DFT results

[DFT (PBEsol)] Mg3NSb (space group Pm-3m), at 6 GPa: calculated electronic band gap = 0.9 eV; vs measured: Mg3NSb (Pm-3m): smallest direct gap 1.3 eV (film, 295 K, optical absorption onset)
[r²SCAN0] Pb7SnSe8 (space group Fm-3m), on the lattice of Pb7SnS8: calculated electronic band gap = 0.6 eV
[DFT (PBEsol)] ordered Mg0.5Zn0.5O (space group P4/nmm, No. 129), 2 GPa: calculated electronic band gap = 2.1 eV; vs measured: Mg0.5Zn0.5O (alloy, P63mc): band gap 4.5 eV (film)
[PBE0] zinc-blende CdSe, +3% (111) biaxial strain: calculated electronic band gap = 1.7 eV; vs measured: unstrained CdSe (zincblende, F-43m): band gap 1.7 eV (300 K)
[hybrid DFT (HSE06)] CaZn2Se3 (space group P3m1, No. 156): calculated electronic band gap = 2.3 eV
[hybrid DFT (HSE06)] BaIn2Te3Se (space group C2, No. 5): calculated electronic band gap = 1.9 eV
[DFT (r2SCAN)] La2TlO4F (space group C2/m, No. 12): calculated electronic band gap = 2.0 eV
[HSE03] AgAuBr2Cl2 (space group P-1, No. 2), under biaxial strain of -4.5% in the (001) plane, other dimensions fixed: calculated electronic band gap = 1.0 eV
[HSEsol] In4Al2NSb3As2 (space group Pm, No. 6): calculated electronic band gap = 0.0 eV
[B3LYP] Rb2CaCl2I2 (space group I4/mmm, No. 139), 6 GPa: calculated electronic band gap = 5.6 eV
[DFT (r2SCAN)] K2Na2SSe (space group P4mm, No. 99): calculated electronic band gap = 2.8 eV
[HSE12s] CaSc2Cu3 (space group P4/mmm): calculated electronic band gap = 0.0 eV
[HISS] ZnPb3S2Se2 (space group Pmm2, No. 25): calculated electronic band gap = 0.7 eV
[hybrid DFT (HSE06)] YAgTe2 (space group P2/m, No. 10): calculated electronic band gap = 1.4 eV
[hybrid DFT (HSE06)] RhRu3 (space group P63/mmc, No. 194): calculated electronic band gap = 0.0 eV
[r²SCAN+rVV10] NaLaLiInCl6 (space group R3, No. 146): calculated electronic band gap = 3.4 eV
[MS-B86bl] Ba2CuO3 (space group Immm, No. 71): calculated electronic band gap = 0.0 eV
[hybrid DFT (HSE06)] LaRu2Si2N (space group I4/mmm, No. 139), -3% [110] uniaxial strain: calculated electronic band gap = 0.0 eV
[hybrid DFT (HSE06)] Ba2Cd6BiSb (space group Amm2, No. 38), in the Ba2In6BiSb lattice: calculated electronic band gap = 0.0 eV
[DFT-LDA] Cs2LiIrCl6 (space group Fm-3m): calculated electronic band gap = 1.3 eV
[hybrid DFT (HSE06)] TaSi2C3 (space group P3m1, No. 156), uniaxial strain ∥ [0001]: +2%, transverse dimensions constant: calculated electronic band gap = 0.0 eV
[TM] MnAu5 (space group P-62m, No. 189), 9 GPa: calculated electronic band gap = 0.0 eV
[WC] Lu2BiTe (space group R-3m, No. 166): calculated electronic band gap = 0.0 eV
[DFT (r2SCAN)] AlB2N3 (space group Imm2, No. 44), 6 GPa: calculated electronic band gap = 3.7 eV
[evGW0@r²SCAN] BiInS3 (space group R-3, No. 148): calculated electronic band gap = 1.9 eV; vs measured: BiInS3 (Pnma): band gap 1.3 eV (film, 500 nm, optical absorption)
[DFT-LDA] Cu3Sn2S2 (space group R-3m, No. 166): calculated electronic band gap = 0.0 eV
[DFT (PBEsol)] Sr2LaAgF8 (space group I4/mmm, No. 139), in the Ca2LaAgF8 lattice: calculated electronic band gap = 3.4 eV
[B1WC] Mg2ZnCdTe4 (space group Pm, No. 6), under biaxial strain of +2.4% in the (001) plane, other dimensions fixed: calculated electronic band gap = 2.1 eV
[SCAN0] Mg3PCl3 (space group Pm-3m, No. 221): calculated electronic band gap = 4.3 eV
[r²SCAN+D4] CsRbTlInO4 (space group P2/m, No. 10): calculated electronic band gap = 1.7 eV
[evGW0@r²SCAN] V2O5 (space group P-1, No. 2): calculated electronic band gap = 4.2 eV; vs measured: V2O5 (Pmmn): band gap 2.2 eV
[hybrid DFT (HSE06)] BaLi2Te2 (space group I4/mmm, No. 139): calculated electronic band gap = 2.0 eV